r2SCAN+D3(BJ) run on WMo2VS8 (space group Imm2), -1.2% biaxial strain in the (010) plane finished: maximum first-shell S–neighbour separation r_max = 2.393 Å, strain perpendicular to the (010) plane = 0.429 %
HSE06@PBE run on rhombohedral In3AlO6 (space group R3), -1.6% uniaxial deformation along [0001] finished: calculated energy band gap = 3.14 eV
PBE+SOC run on titanium(IV) telluride, freestanding sheet finished: electronic density of states near the Fermi level (within about 0.2 eV) = 0.496 states/eV per atom
PBEsol run on rock-salt lanthanum monoarsenide, -0.5% uniaxial deformation along [111] (remark: without LO-TO splitting) finished: highest Γ-point phonon frequency = 131 cm^-1
rev-vdW-DF2 run on tetragonal MgGeO2 (space group P4/nmm) finished: orientationally averaged effective hole mass (harmonic average) = 1.149 m_e
PET-MAD-S 1.6 (machine-learned potential) run on monoclinic InAg7O4 (space group C2/m) (remark: doubtful: it relaxed to a cell whose proportions differ from the given one's by over 8%) finished: atomic volume = 18.2 Å3/atom
GLLB-SC run on monoclinic rubidium niobate (space group Pm), constrained to the KNbO3 lattice (remark: doubtful: the cells may differ in a second way, such as a distortion that only some of them made, so their differences needn't come from the stated change) finished: calculated lowest direct bandgap = 4.299 eV
PBEsol run on tetragonal Pb2FeNbO6 (space group P4/mmm) finished: total magnetic moment per atom = 0.35 Bohr magnetons per atom
r2SCAN run on YSc2N3 (space group C2/m) finished: atomic volume = 12.5 Å3/atom
PBE run on trigonal titanium(IV) oxide (space group P3221), +1.6% biaxial strain in (0001), no Poisson relaxation (remark: without LO-TO splitting) finished: highest Γ-point phonon frequency = 922 cm^-1 [experimental value: unstrained TiO2 (rutile, P42/mnm): highest zone-centre phonon = 826 cm⁻¹ (Raman)]
r2SCAN run on rhombohedral sodium lutetium sulfide (space group R-3m), +2.4% [1-100]/[11-20] shear strain finished: lowest zone-center optical phonon frequency (negative if imaginary) = 118.9 cm^-1
r2SCAN+D3(BJ) run on monoclinic Sn5MgO6 (space group Pm) finished: calculated density = 5.733 g/cm³, mean NN distance = 2.125 Å, cell parameter a = 6.070 Å, lattice constant b = 3.820 Å, cell parameter along the c axis = 8.963 Å, lattice parameter β (conventional cell) = 95.74 degrees